1. Hf3Zn2 in #123, (101) slab, 6.3 Å film: optPBE-vdW computed band gap 0.00 eV
2. CdSbSe2I in #12: DFT-PBEsol computed band gap 1.11 eV
3. Ti4AlSb in #12, (110) slab, 13.6 Å film: vdW-DF2 computed band gap 0.00 eV
4. CoCuSn2 in #187, (11-20) slab, 10.0 Å film: hybrid DFT (HSE06) computed band gap 0.00 eV
5. Pt8In in I4/mmm: LAK computed band gap 0.00 eV
6. BaIn4Ge2 in #136, (001) slab, 8.9 Å film: hybrid DFT (HSE06) computed band gap 0.00 eV
7. Ga5As4Sb in #82, (100) slab, 18.2 Å film: sX-LDA computed band gap 1.28 eV
8. ScZrP2 in #123, (110) slab, 5.2 Å film: hybrid DFT (HSE06) computed band gap 0.00 eV
9. TiPd5Cu2 in #139, (100) slab, 5.9 Å film: hybrid DFT (HSE06) computed band gap 0.00 eV
10. WMoSSe3 in #10: HISS computed band gap 1.48 eV
11. FeNi2 in P-62m: hybrid DFT (HSE06) computed band gap 0.00 eV
12. LaAs2 (lanthanum diarsenide) in #14, (010) slab, 13.7 Å film: rev-vdW-DF2 computed band gap 0.00 eV
13. Hf2NiZnN in #129: DFT (r2SCAN) computed band gap 0.00 eV
14. Ti4MnRh3 in #123, (110) slab, 4.2 Å film: hybrid DFT (HSE06) computed band gap 0.00 eV
15. LiScAuAl in #216, (110) slab, 9.0 Å film: DFT (r2SCAN) computed band gap 0.00 eV
16. Zr3SnO8 in #121: hybrid DFT (HSE06) computed band gap 5.61 eV
17. LiNbIrAl in #216, (110) slab, 6.5 Å film: vdW-DF3-opt2 computed band gap 0.00 eV
18. ZnO (zinc(II) oxide) in #62, (100) slab, 8.5 Å film: DFT (LDA) computed band gap 1.19 eV [experiment: bulk ZnO (P63mc): band gap = 3.2 eV (bulk)]
19. ZrCoPt2 in #139, (100) slab, 7.8 Å film: DFT (r2SCAN) computed band gap 0.00 eV
20. RbCdGeAs2 in P-1, (110) surface, 12.5 Å film: HISS computed band gap 1.74 eV
21. Ti2VFe in #123, (110) slab, 8.3 Å film: HSE03 computed band gap 0.00 eV
22. Ti3MoCu2 in #123, (110) slab, 8.9 Å film: DFT (r2SCAN) computed band gap 0.00 eV
23. ZrCo2P2 in #164: hybrid DFT (HSE06) computed band gap 0.00 eV
24. Pb5STe3Se in Imm2: DFT-PBEsol computed band gap 0.21 eV
25. CaIrO3 (calcium iridate), film with its surfaces parallel to the (001) planes, about 10 Å thick, with Se for the outermost O: DFT (r2SCAN) computed band gap 0.00 eV
26. Y6In2N in #225, (111) slab, 5.5 Å film: hybrid DFT (HSE06) computed band gap 0.00 eV
27. HfAuZn4 in #191, (11-20) slab, 4.3 Å film: hybrid DFT (HSE06) computed band gap 0.00 eV
28. Zr6In2N in #225: r²SCAN+SOC computed band gap 0.00 eV
29. InGa3AsSb3 in #8, (010) slab, 5.5 Å film: hybrid DFT (HSE06) computed band gap 0.00 eV
30. Sn3Ge2S2Se8 in #8, 2D slab, 1 layer: r²SCAN+D3(BJ) computed band gap 0.62 eV
31. SrCaAg in #107: N12-SX computed band gap 0.00 eV
32. Pb2SnSe3 in #65, (100) slab, 9.1 Å film: DFT (r2SCAN) computed band gap 0.57 eV [experiment: Pb2SnSe3 (alloy, Fm-3m): band gap = 0.1 eV (film, doped, 2 K, infrared Landau-level magneto-spectroscopy)]